{"compound": "rock-salt strontium selenide", "system": "geometry: r2SCAN-rVV10", "method": "r2SCANh", "calculated bandgap energy [eV]": 3.19, "observed": "band gap = 3.81 eV (NaCl structure, 2 K, indirect, X-Gamma)"}
{"compound": "monazite-type strontium chromate", "system": "r2SCAN-optimized structure", "method": "mBJ", "calculated bandgap energy [eV]": 3.39, "observed": "band gap = 2.44 eV (powder, UV-visible diffuse reflectance)"}
{"compound": "orthorhombic O20P5Rb3Ti3", "space_group": "No. 29", "system": "r2SCAN-optimized structure", "method": "B3LYP", "calculated bandgap energy [eV]": 4.60, "observed": "band gap = 3.54 eV (orthorhombic, UV-Vis diffuse reflectance)"}
{"compound": "triclinic O11Pb2Se2V2", "space_group": "No. 2", "method": "PBE+D3", "calculated bandgap energy [eV]": 2.39, "observed": "O11Pb2Se2V2 (triclinic): band gap = 2.39 eV"}
{"compound": "chalcopyrite silver indium diselenide", "space_group": "No. 122", "method": "DFT-HSE06", "calculated bandgap energy [eV]": 0.96, "observed": "band gap = 1.2 eV (chalcopyrite, 298 K)"}
{"compound": "monoclinic hexaindium heptasulfide", "space_group": "No. 11", "system": "r2SCAN-optimized structure", "method": "evGW0", "calculated bandgap energy [eV]": 1.14, "observed": "band gap = 0.64 eV (single crystal, electrical conductivity and Hall coefficient against temperature)"}
{"compound": "tetragonal Eu2Ge2OS6Zn", "space_group": "No. 113", "method": "HSEsol", "calculated bandgap energy [eV]": 1.86, "observed": "band gap = 2.35 eV (powder, diffuse reflectance)"}
{"compound": "monoclinic sodium trihydrogen selenite", "space_group": "No. 14", "system": "r2SCAN-optimized structure", "method": "G0W0 from PBE", "calculated bandgap energy [eV]": 7.05, "observed": "optical gap = 4.9 eV (single crystal, 298 K, approximate value, optical absorption edge)"}
{"compound": "orthorhombic lithium ferrophosphate", "space_group": "No. 62", "method": "BLYP", "calculated bandgap energy [eV]": 0.48}
{"compound": "NbF5", "space_group": "C2/m", "method": "r2SCANh", "calculated bandgap energy [eV]": 6.66}
{"compound": "Si2ON2", "space_group": "Cmc21", "method": "HSE06+D3", "calculated bandgap energy [eV]": 6.78}
{"compound": "chalcopyrite magnesium silicon phosphide", "system": "r2SCAN-optimized structure", "method": "LC-ωPBE", "calculated bandgap energy [eV]": 6.34, "observed": "band gap = 2.34 eV (chalcopyrite, UV-vis-NIR transmittance)"}